HSE06 run on GaInLa₆ (P6̄m2, No. 187) finished: calculated bandgap = 0.00 eV
HSE06 run on RbCsH₂Cl₄ (I422, No. 97) finished: calculated bandgap = 6.60 eV
HSE06 run on AlB2N2P (P3m1) finished: calculated bandgap = 1.68 eV
GW (G0W0 from HSE06) run on TaNa₂CsSe₃O (Cm, No. 8), at a pressure of 3 GPa finished: calculated bandgap = 4.63 eV
mBEEF run on barium vanadium trisulfide (BaVS₃) (Pm3̄m, No. 221), at a pressure of 6 GPa finished: calculated bandgap = 0.00 eV
LDA run on Swarts reagent (SbF₃) (Ama2, No. 40) finished: calculated bandgap = 4.35 eV [measured: optical gap 4.3 eV (UV-vis-NIR absorption edge)]
HSE12s run on Zr2Ge (P4/nmm) finished: calculated bandgap = 0.00 eV
HSE06 run on Pb₅Se₇ (C2/m, No. 12) finished: calculated bandgap = 0.00 eV
HSEsol+SOC run on ZnCu₂CdSc₄ (R3̄m, No. 166), under biaxial strain of +1.5% in the (0001) plane finished: calculated bandgap = 0.00 eV
SCAN0 run on CaAl2Se2S2 (P-4) finished: calculated bandgap = 5.60 eV
WC run on CdTiMg₂ (P4/mmm, No. 123) finished: calculated bandgap = 0.00 eV
PBEsol run on scandium orthotantalate (ScTaO₄) (P1, No. 1) finished: calculated bandgap = 3.26 eV
HSE06 run on Mg₂Sn₂SSe₃ (P3m1, No. 156), constrained to the Pb₂Mg₂SSe₃ lattice finished: calculated bandgap = 1.40 eV
GLLB-SC run on GeCl₃ (R3̄, No. 148) finished: calculated bandgap = 5.54 eV
HSE06 run on Ba3SrSn2O6 (P-3m1) finished: calculated bandgap = 2.69 eV
BEEF-vdW run on DyCuPb (F-43m) finished: calculated bandgap = 0.00 eV
PBEsol+DMFT run on MnCu₂I₄ (Fmm2, No. 42), constrained to the Cu₂CoI₄ lattice finished: calculated bandgap = 2.65 eV
HSE06 run on brownmillerite-type C2A finished: calculated bandgap = 5.31 eV
HSE06 run on TlKI₂ (R3̄m, No. 166) finished: calculated bandgap = 3.82 eV
HSE06 run on C₂₀H₁₄MnO₁₀ (P1̄, No. 2) finished: calculated bandgap = 2.37 eV
HLE17 run on TiNb4C4 (I4/m), -1% uniaxial strain along [110] finished: calculated bandgap = 0.00 eV
HSE06 run on Ru2In3Pb (Pmmm) finished: calculated bandgap = 0.00 eV
HSE06 run on HfZn₃Se₂Br₆ (P2₁/c, No. 14) finished: calculated bandgap = 3.24 eV
rev-vdW-DF2 run on Al₃PtNb₂ (P6₃/mmc, No. 194) finished: calculated bandgap = 0.00 eV